DFT results

Q: What does rev-vdW-DF2 give for shandite-type Co$_3$InSnS$_2$?
A: The volume is 15.9 Å3/atom.

Q: What does PBE give for Al5 Cu3 [Pm, No. 6] (+1% [100] uniaxial strain)?
A: The volume is 14.5 Å3/atom.

Q: What does PET-OMat-S (machine-learned potential) give for Ni3 P2 Pt3 [P$\bar{4}$m2, No. 115]?
A: The volume is 13.2 Å3/atom.

Task: estimate the PBE result for Cd1 Hg1 Se4 Zn2 [P3m1, No. 156] ((11$\bar{2}$0) in-plane biaxial strain of +1%).
Answer: volume 27.1 Å3/atom

Task: estimate the PBE result for Al4 Cu15 [P4/mmm, No. 123] ((001) in-plane biaxial strain of -3%).
Answer: volume 12.5 Å3/atom

Q: What does MACE-MPA-0 (machine-learned potential) give for Co1 Li2 O4 Ti1 [P$\bar{1}$, No. 2]?
A: The volume is 9.2 Å3/atom.

In the lab, SiO2 (P3221) shows a volume of 12.54 Å³/atom (diffraction).
Q: What does PW91 give for quartz (SiO$_2$) [P3$_2$21, No. 154]?
A: The volume is 13.4 Å3/atom.

Task: estimate the PBE result for Mo3Sb7 [Im-3m].
Answer: volume 22.6 Å3/atom

Q: What does LDA give for AlB3N2As2 [Pmm2] (at 4 GPa)?
A: The volume is 12.1 Å3/atom.

Task: estimate the PBE result for Co1 Fe2 Pt1 [Pmmm, No. 47].
Answer: volume 12.8 Å3/atom

Q: What does PET-OMat-S (machine-learned potential) give for N6 Sn1 V5 [C2/m, No. 12]?
A: The volume is 9.6 Å3/atom.

Task: estimate the PBEsol result for Ga4 N3 P1 [P$\bar{4}$3m, No. 215] ((111) in-plane biaxial strain of -1%).
Answer: volume 13.1 Å3/atom

Q: What does PBEsol give for Ag1 Ga1 Se1 Te1 [P3m1, No. 156] (-0.8% [0001] uniaxial strain)?
A: The volume is 21.9 Å3/atom.

Task: estimate the AM05 result for Sn2CGe [P3m1] (+1% uniaxial strain along [0001]).
Answer: volume 22.5 Å3/atom

Task: estimate the PBEsol result for Al1 In5 N6 [P3m1, No. 156].
Answer: volume 14.6 Å3/atom

Q: What does r2SCAN give for CdZn3S4 [P3m1] (+2.4% uniaxial strain along [1-100])?
A: The volume is 21.1 Å3/atom.